Calculated properties

1. In4O4SeTe (space group C2/m): GGA-PBE formation enthalpy -1.1 eV/atom
2. cubic perovskite KMgF3 (space group Pm-3m), +1% biaxial strain in the (110) plane: GGA-PBE elastic strain energy 0.787 meV atom⁻¹, average in-plane normal stress (+ tensile, − compressive) 1.361 GPa
3. AlTaO4 (space group C2/m), -1.2% biaxial strain in the (001) plane: GGA-PBEsol mean atomic volume 12 A^3/atom [experimental value: unstrained AlTaO4 (C2/m): volume 11.73 Å³/atom (diffraction)]
4. ordered Ba$_{0.5}$Sr$_{0.5}$HfO$_3$ (space group P4/mmm), P4/mmm site ordering, fraction of unlike pairs = 67%: GGA-PBE relative energy E$_{rel}$ (reference: Fm$\bar{3}$m ordering) -1.617 meV atom⁻¹
5. MoSTe (space group R3m), +2% uniaxial deformation along [1$\bar{1}$00], cell otherwise fixed: PET-OMat-S+D3(BJ) (machine-learned potential) elastic strain energy 4.463 meV atom⁻¹, applied uniaxial stress (σ > 0 for tension) 3.638 GPa
6. anatase-type ZrO2 (space group I41/amd), -3% biaxial strain in the (110) plane: GGA-PBEsol lowest optical-branch frequency at the BZ center (negative for an imaginary mode) 89.80 cm-1, orientationally averaged electronic relative permittivity ε$_r$,∞ 4.504, directionally averaged long-wavelength refractive index 2.122 [experimental value: unstrained ZrO2 (phase not stated): refractive index 2.1 (at 633 nm); unstrained ZrO2 (tetragonal, P42/nmc): electronic permittivity 4.9 (orientation average)]
7. ZnBi (space group Pbca), +4.5% biaxial strain in the (001) plane, other dimensions held: GGA-PBEsol near-Fermi-level density of states (DOS, window half-width ≈ 0.4 eV) 0.196 states/eV per atom, average in-plane normal stress (+ tensile, − compressive) 3.879 GPa
8. TlI (thallium iodide), 2D form, biaxial in-plane strain ε = +6%: r²SCAN+rVV10 theoretical minimum direct band gap 3.341 eV